| crystal | symmetry | case | theory | remark | result | expt. |
|---|---|---|---|---|---|---|
| RbICl2 | P63/mmc, #194 | - | DFT (PBEsol) | - | static dielectric constant 5.4 | - |
| nickel boride (NiB) | P63/mmc, #194 | - | AM05 | - | density of states within about 0.2 eV of the Fermi level 0.635 states/eV per atom; mean Fermi velocity 3.432 10⁵ m/s | - |
| In2HfBr6 | C2/m | - | PET-MAD-S 1.6 (machine-learned potential) | - | volume 32.8 Å³/atom | - |
| TaZr2CN2 | I4mm, #107 | - | rMS-RPBEl | doubtful: it includes the strain energy of another functional's geometry | formation energy -1.14 eV/atom | - |
| IrRhPt4Al4 intermetallic | C2/m, #12 | - | MACE-MPA-0 (machine-learned potential) | - | transverse speed of sound in a polycrystal 2.151 km/s; elastic Debye temperature 288.8 K | - |
| niobium aluminum indium carbide (Nb6AlIn2C3) | Cm, #8 | - | hybrid DFT (HSE06) | - | calculated band gap 0.00 eV | - |
| KAgTl2O2 | Cm | - | hybrid DFT (HSE06) | - | formation energy -0.56 eV/atom | - |
| Ruddlesden-Popper Sr2TiO4 | I4/mmm | +1.2% shear strain between [110] and [001] | DFT (r2SCAN) | - | static dielectric constant 59.2 | unstrained Sr2TiO4 (tetragonal Ruddlesden-Popper n=1, I4/mmm): static permittivity 39.41 (ceramic, Hakki-Coleman dielectric resonator) |